Computed values

According to PBEsol, a Sn-for-As substitution (site 1 of 5) in Al4Ga2PAs5 (Cm, #8) (1 of 15 replaced) has a unit-cell parameter a of 14.91 Å, a cell length b of 3.966 Å, a c lattice constant of 9.588 Å, a mean dopant–neighbour distance over the 4 closest atoms of 2.584 Å and a volume change per atom of 1.436 %.

At the PBEsol level, Sr2ZrTiO6 (Amm2) shows a unit-cell parameter a of 7.930 Å, a cell length b of 5.724 Å, a c lattice constant of 5.793 Å, a theoretical density of 5.183 g cm⁻³, an average nearest-neighbour interatomic distance of 2.056 Å and an average distance from Zr to its 6 nearest neighbors of 2.055 Å.

At the r²SCAN level, a Zr-for-Ta substitution in TaTiSi2 (R-3m, #166) (25% Zr substitution) shows a unit-cell parameter a of 3.635 Å, a c lattice constant of 17.81 Å, a mean dopant–neighbour distance over the 6 closest atoms of 2.635 Å and a volume change per atom of 1.983 %.

According to PBEsol, AgAuS (Cmcm) has a unit-cell parameter a of 4.461 Å, a cell length b of 7.171 Å, a c lattice constant of 7.462 Å, a theoretical density of 9.375 g cm⁻³, an average nearest-neighbour interatomic distance of 2.387 Å and a shortest nearest-neighbor distance of 2.371 Å. Experiment gives AgAuS (petrovskaite) a density of 9.44 g/cm³ (X-ray density).

At the PBE level, GeSiO4 (P-42_1m, #113) shows a unit-cell parameter a of 4.354 Å, a c lattice constant of 5.611 Å, a theoretical density of 5.141 g cm⁻³, an average nearest-neighbour interatomic distance of 1.804 Å and a shortest nearest-neighbor distance of 1.787 Å.

At the r²SCAN level, a Ge-for-Sb substitution (site 5 of 5) in Al4InSb5 (Cm, #8) (1 of 15 replaced) shows a unit-cell parameter a of 7.614 Å, a cell length b of 4.400 Å, a c lattice constant of 18.16 Å, a mean dopant–neighbour distance over the 4 closest atoms of 2.522 Å and a volume change per atom of -1.654 %.

According to PBEsol, Zn2GeSiN4 (Pc, #7) has a unit-cell parameter a of 5.110 Å, a cell length b of 5.342 Å, a c lattice constant of 8.121 Å and a β angle of the conventional unit cell of 128.9 degrees.

According to PBE, an As-for-Se substitution in Cd2SeTe (P-4m2, #115) (1 of 8 replaced) has a unit-cell parameter a of 4.530 Å, a c lattice constant of 6.399 Å, a mean dopant–neighbour distance over the 4 closest atoms of 2.628 Å and a volume change per atom of -0.300 %.

According to PBEsol, an O-for-N substitution (next to 3 Mo and 3 W) in Mo3WN4 (P-6m2, #187) (25% O substitution) has a unit-cell parameter a of 2.828 Å and a mean dopant–neighbour distance over the 6 closest atoms of 2.399 Å.

At the rev-vdW-DF2 level, NiIBr (R3m, #160) shows a unit-cell parameter a of 3.797 Å, a c lattice constant of 18.75 Å, a theoretical density of 5.649 g cm⁻³, an average nearest-neighbour interatomic distance of 2.619 Å and an average interlayer spacing of 6.251 Å.

At the PBEsol level, TiHfN2 (P-6m2, #187) shows a unit-cell parameter a of 3.028 Å and a c lattice constant of 5.221 Å.

According to PBE, NbAs2 (C2/m) has a unit-cell parameter a of 9.447 Å, a cell length b of 3.415 Å, a c lattice constant of 7.873 Å, a theoretical density of 7.290 g cm⁻³, an average nearest-neighbour interatomic distance of 2.630 Å and a β angle of the conventional unit cell of 119.4 degrees. In experiments on it, a = 9.356, b = 3.383, c = 7.797 Å (powder X-ray diffraction, on the paper's own axes) and the density is 7.41 g/cm³ (monoclinic).